DFT results

At the DFT-PBEsol level, GaAl2NSb2 (space group Cm) shows a calculated density of 5.031 g/cc, an average nearest-neighbor distance of 2.175 Å, a unit-cell edge length a of 13.13 Å, a unit cell dimension b of 3.846 Å, a c of 5.477 Å and an interaxial angle β in the conventional cell of 114.6 °.
According to DFT-PBEsol, Ba2ZnN2 (space group I4/mmm) has a calculated density of 5.577 g/cc, an average nearest-neighbor distance of 2.135 Å, a unit-cell edge length a of 4.131 Å, a c of 12.84 Å and a mean distance d_avg of the 5 nearest atoms from the Ba site of 2.863 Å. As measured, it has a = 4.152, c = 13.055 Å (diffraction).
At the DFT-PBEsol level, CuAlTi₂ (space group P4mm) shows a calculated density of 5.206 g/cc, an average nearest-neighbor distance of 2.644 Å, a unit-cell edge length a of 2.850 Å, a c of 7.312 Å and a mean distance d_avg of the 14 nearest atoms from the Al site of 2.870 Å.
At the DFT-PBEsol level, cubic LaH₂ (-0.5% biaxial strain in the (001) plane) shows a calculated density of 5.367 g/cc, an average nearest-neighbor distance of 2.419 Å, a minimum first-shell distance around La of 2.419 Å, a longest La–neighbour distance in the first coordination sphere of 2.419 Å and an out-of-plane strain normal to (001) of 0.575 %. Experiment gives unstrained LaH2 (fcc, Fm-3m) a density of 5.14 g/cm³.